DFT results

Q: What does DFT-PBEsol give for a (100)-oriented film of In6Al (ca. 12 Å thick, outermost indium exchanged for magnesium) (remark: doubtful)?
A: The density of electronic states g(E) within roughly 0.2 eV on either side of the Fermi level is 0.413 states/eV per atom.

Task: estimate the PBE0@PBE result for the (010) surface plane of Al2Se3 (aluminum selenide) (Cc) (6.7 Å thick layer).
Answer: ionization potential 6.80 eV

Q: What does DFT-PBEsol give for ScBiAl2O6 (R3)?
A: The c33 is 244.1 GPa, the c44 is 89.50 GPa, the Poisson's ratio (Hill) is 0.261, the speed of sound (longitudinal, polycrystalline) is 6.781 km s⁻¹, the isotropic aggregate VS is 3.858 km s⁻¹ and the Debye characteristic temperature from elastic data is 585.4 K.

Q: What does DFT-PBEsol give for MnPdGe (P-62m)?
A: The atomic volume is 14.2 Å³/atom.
In experiments on it, the volume is 15.17 Å³/atom (diffraction).

Q: What does DFT-PBEsol give for Mg2Cd2CaZnO6 (Cm)?
A: The atomic volume is 14.0 Å³/atom.

Task: estimate the LAK result for ScInGeSiO7 (P1) (remark: doubtful: it includes the strain energy of another functional's geometry).
Answer: formation energy -2.71 eV per atom

Q: What does r2SCAN+D3(BJ) give for ordered In0.5Ga0.5S0.5Se0.5 (Cm)?
A: The formation energy is -0.70 eV per atom.

Q: What does HSEsol give for the (101) ordered Sr0.5Ba0.5H2 surface (P4/mmm) (10.6 Å thick layer)?
A: The electron affinity is 2.49 eV.

Task: estimate the DFT-r2SCAN result for ordered Mo0.5W0.5Se2 (P-6m2).
Answer: theoretical maximum gap around the Fermi energy 0.892 eV and theoretical highest occupied to lowest unoccupied eigenvalue gap 0.892 eV
When Mo0.5W0.5Se2 (monolayer, P63/mmc) is measured, the optical gap is 1.57 eV (monolayer, 300 K, photoluminescence).

Task: estimate the EAM (force field) result for the (100) W4Re surface (C2/m) (19.4 Å thick layer).
Answer: γ_surf 2.92 J/m^2

Q: What does DFT-PBEsol give for PbTiO3 (lead titanate) (I4/mcm)?
A: The atomic volume is 12.1 Å³/atom.
Measurements on PbTiO3 (P4mm) find a volume of 12.62 Å³/atom (298 K, diffraction).

Task: estimate the DFT-HSE06 result for ordered Hf0.5Ti0.5O2 (P-42_1m).
Answer: theoretical bandgap 3.77 eV
Experimentally, Hf0.5Ti0.5O2 (orthorhombic, Pbcn) has an optical gap of 3.42 eV (film, annealed, indirect allowed transition, XPS Hf:Ti 0.38:0.62, optical absorption).

Q: What does PET-OMat-S (machine-learned potential) give for Ge5STe4 (Cm)?
A: The formation energy is -0.12 eV per atom.

Q: What does HSE06@PBE give for a S atom occupying an O lattice site (SO) (4-fold site) in monoclinic zirconia (P2_1/c) (1 of 16 replaced)?
A: The theoretical maximum gap around the Fermi energy is 4.752 eV and the theoretical highest occupied to lowest unoccupied eigenvalue gap is 4.752 eV.
In experiments on undoped ZrO2 (P21/c), the band gap is 5.5 eV.

Task: estimate the HSEsol result for ordered Mg0.25Hg0.25Zn0.5Te (P-4m2).
Answer: theoretical maximum gap around the Fermi energy 1.387 eV and theoretical highest occupied to lowest unoccupied eigenvalue gap 1.387 eV

Task: estimate the WC result for the (111) TiGa3 surface (Pm-3m) (6.8 Å thick layer) (remark: doubtful: it includes the strain energy of another functional's geometry).
Answer: γ_surf 0.78 J/m^2

Task: estimate the DFT-PBE result for the (110) surface of La2CuSi (P4/mmm) (10.3 Å film).
Answer: average distance from each atom to its closest neighbor 3.013 Å, vertical distance between the film's topmost and bottommost nuclei 8.178 Å and minimum distance between any two atoms 2.948 Å

Q: What does DFT-PBEsol give for InAlS3 (R32)?
A: The a-axis length is 6.315 Å and the c lattice constant is 16.88 Å.

Task: estimate the PET-OMat-S (machine-learned potential) result for a Ta atom occupying a Hf lattice site (TaHf) in ordered Hf0.25Ti0.75 (P4/mmm) (1 of 8 replaced).
Answer: substitution energy E_sub 0.10 eV

Q: What does DFT-r2SCAN give for Si substituting for N in AcN (P63mc) (8.33% Si)?
A: The a-axis length is 4.326 Å, the c lattice constant is 6.395 Å, the average of the 4 shortest interatomic distances from the doping site is 3.014 Å and the relative change in mean atomic volume is 3.853 %.

Task: estimate the vdW-DF-C09 result for a freestanding sheet of SrZrTe6 (Amm2) (1-layer slab).
Answer: density of electronic states g(E) within roughly 0.2 eV on either side of the Fermi level 0.369 states/eV per atom

Task: estimate the PET-OMat-S (machine-learned potential) result for a neutral Mo vacancy (VMo) in a sheet of MoTe2 (molybdenum ditelluride) (36-site supercell, μ_Mo at the Mo-rich limit).
Answer: ΔEf 3.05 eV

Q: What does LDA+SOC give for In6PSb5 (P-3m1)?
A: The density of electronic states g(E) within roughly 0.4 eV on either side of the Fermi level is 0.531 states/eV per atom.

Q: What does PET-OMAD-S (machine-learned potential) give for TiMoN2 (P-3m1)?
A: The lowest optical phonon frequency at Γ (imaginary shown as negative) is 202.7 cm⁻¹.